* Nb4V2CN5 (space group P3m1): DFT (LDA) density of states within about 0.4 eV of the Fermi level 0.372 states/eV per atom
* CaMnCoP2 (space group I-4m2): DFT-HSE06 lowest optical phonon at the zone centre (negative if imaginary) 195.4 cm⁻¹
* Y2SeS2 (space group C2/m): TASK hole mass (harmonic mean over directions) 0.652 m_e
* LiZrRhSn (space group F-43m): DFT-r2SCAN mean lattice thermal conductivity at 300 K 14.37 W/(m K), mean lattice thermal conductivity at 300 K with a single isotope of each element 15.76 W/(m K)
* MgZn3S4 (space group P-4m2): DFT-HSE06 calculated smallest direct gap 3.589 eV [experimental value: Zn0.75Mg0.25S (alloy, P63mc): band gap 3.95 eV (film, 300 K, optical transmission)]
* ZrMn2As2 (space group I4/mmm): DFT-PBEsol formation energy -0.45 eV/atom
* Bi2OS2 (space group P4/nmm), -3% biaxial strain in the (110) plane: HSE06+D3 lattice constant a 3.890 Å, lattice constant c 13.55 Å, density 8.073 g/cm³, mean distance to the nearest neighbour 2.454 Å, shortest distance from S to its first shell of neighbours 2.468 Å, longest distance from S to its first shell of neighbours 2.823 Å [experimental value: unstrained Bi2OS2 (tetragonal layered, CeOBiS2 type, P4/nmm): a = 3.961, c = 13.802 Å (300 K, synchrotron powder XRD)]
* tetragonal germanium oxide, +6.75% shear strain between [001] and [110]: PET-OMat-S+D3(BJ) (machine-learned potential) (remark: without LO-TO splitting) highest zone-center phonon 806 cm-1 [experimental value: unstrained GeO2 (rutile, P42/mnm): highest zone-centre phonon 870 cm⁻¹ (single crystal, nonpolarized backscattering Raman)]